Computed values

InGaAlP3 (P3m1) by PBEsol => heat of formation -0.36 eV per atom
Zr₂HfN₃ (P3̄m1, no. 164) by SevenNet-l3i5 (machine-learned potential) => heat of formation -1.75 eV per atom
sodium metasilicate (Cmc2₁, no. 36) by PBEsol => heat of formation -2.40 eV per atom; vs lab value: formation enthalpy = -1554.9 kJ/mol, or -2.6859 eV/atom (298 K)
Mn₂PBr (P3m1, no. 156) by PET-OMat-S (machine-learned potential) (remark: doubtful: it includes the strain energy of another functional's geometry) => heat of formation -0.08 eV per atom
CoFe₈Mn₃ (R32, no. 155) by PET-OMat-S (machine-learned potential) => heat of formation 0.04 eV per atom
ZrGeO4 (P2/c) by PBEsol => heat of formation -2.47 eV per atom
InTaMgC (P6̄m2, no. 187) by SevenNet-l3i5 (machine-learned potential) => heat of formation -0.18 eV per atom
FeVLa₂O₆ (P2₁/c, no. 14) by PBE+U => heat of formation -3.07 eV per atom
Zn2LaTaN4 (I-4m2) by PBEsol => heat of formation -0.58 eV per atom
Mo2Ti2S7Se (P3m1) by optB88-vdW (remark: doubtful: it includes the strain energy of another functional's geometry) => heat of formation -1.14 eV per atom
AlPb2TaO6 (Fm-3m) by r2SCAN => heat of formation -2.47 eV per atom
ordered In₀.₇₅Ga₀.₂₅Te (I4̄2m, no. 121) by MACE-MPA-0 (machine-learned potential) => heat of formation -0.32 eV per atom
titanium orthosilicate (Cmmm, no. 65) by vdW-DF => heat of formation -3.03 eV per atom
Y3In2N5 (R-3m) by r2SCAN => heat of formation -1.16 eV per atom
C54-titanium disilicide by PET-OMat-S (machine-learned potential) => heat of formation -0.55 eV per atom; vs lab value: formation enthalpy = -0.554 eV/atom (mass spectrometry)
ordered Mg₀.₇₅Zn₀.₂₅O (Cmmm, no. 65) by revPBE+D3 (remark: doubtful: it includes the strain energy of another functional's geometry) => heat of formation -2.33 eV per atom